First-principles data

- TaTiNbAu (P4mm): r²SCAN+SOC electronic DOS in a window of about ±0.2 eV centered on the Fermi energy 0.883 states/eV per atom
- Ru<sub>2</sub>SiP (No. 123): hybrid DFT (HSE06) electronic DOS in a window of about ±0.2 eV centered on the Fermi energy 0.339 states/eV per atom
- titanium aluminum oxide (TiAlO₃) (R-3, no. 148): r²SCAN+D3(BJ)-ATM electronic DOS in a window of about ±0.2 eV centered on the Fermi energy 0.387 states/eV per atom, spin polarization near the Fermi level 100 %, maximum site-projected spin moment 0.728 μ_B
- SrSiSn<sub>3</sub> (No. 42): hybrid DFT (HSE06) (remark: doubtful) electronic DOS in a window of about ±0.2 eV centered on the Fermi energy 0.322 states/eV per atom
- α-Co (No. 194): rMS-RPBEl electronic DOS in a window of about ±0.2 eV centered on the Fermi energy 0.833 states/eV per atom, spin polarization near the Fermi level -66.02 %, maximum site-projected spin moment 1.718 μ_B; vs expt.: ordered moment = 1.71 μB (powder, for Co)
- CaTlN (P4/nmm): DFT (LDA) electronic DOS in a window of about ±0.2 eV centered on the Fermi energy 0.137 states/eV per atom
- SnCuS<sub>2</sub> (No. 53): DFT (r2SCAN) electronic DOS in a window of about ±0.2 eV centered on the Fermi energy 0.454 states/eV per atom
- CdCo<sub>3</sub>O<sub>4</sub> (No. 115): DFT-PBEsol (remark: not the ground state) electronic DOS in a window of about ±0.2 eV centered on the Fermi energy 0.887 states/eV per atom, spin polarization near the Fermi level -50.32 %, elastic tensor component C<sub>11</sub> 166.4 GPa, elastic tensor component C<sub>12</sub> 86.41 GPa, elastic tensor component C<sub>13</sub> 119.9 GPa, elastic tensor component C<sub>33</sub> 154.5 GPa